Simulation summary

In8Mg8Ni7Rh8Ru in F-43m, cubic
functional: r2SCAN
atomic volume: 15.1 Å³ per atom

ordered LaGa0.5Al1.5 in R-3m, rhombohedral
functional: r2SCAN
atomic volume: 22.1 Å³ per atom

Al2GeNiO6 in R3, rhombohedral
functional: r²SCAN+U
atomic volume: 9.0 Å³ per atom

rhombohedral germanium selenide in R3m, rhombohedral
functional: PBEsol
atomic volume: 21.9 Å³ per atom
experimental value: GeSe (Pnma): volume = 22.91 Å³/atom (diffraction)

GdIn6GaSe20 in P21
functional: r²SCAN+rVV10
atomic volume: 28.2 Å³ per atom

CoHf3Si3 in Cmcm, orthorhombic
functional: r2SCAN
atomic volume: 15.7 Å³ per atom

Ba6Cm2Mo3O18 in P-1
functional: r²SCAN+U
atomic volume: 15.4 Å³ per atom

ordered Ca2Ge0.5Si0.5 in P2_1/m, monoclinic
functional: r2SCAN
atomic volume: 27.7 Å³ per atom

Sb2Te3 in C2/m
functional: r²SCAN+D4
atomic volume: 33.6 Å³ per atom
experimental value: Sb2Te3 (R-3m): volume = 31.97 Å³/atom (302 K, diffraction)

ordered Mg2.8125Cd0.1875N2 in R3, rhombohedral
functional: HSEsol
atomic volume: 12.2 Å³ per atom

AlLiMgZr in F-43m, cubic
functional: r2SCAN
atomic volume: 19.0 Å³ per atom

Ti3O in P6322
functional: r2SCAN
atomic volume: 13.5 Å³ per atom
experimental value: Ti3O (P-31c): volume = 13.72 Å³/atom (diffraction)